A-type lanthana by PBEsol+D3(BJ) → volume per atom 15.5 Å³ per atom; vs observed: La2O3 (Ia-3): volume = 18.62 Å³/atom (diffraction)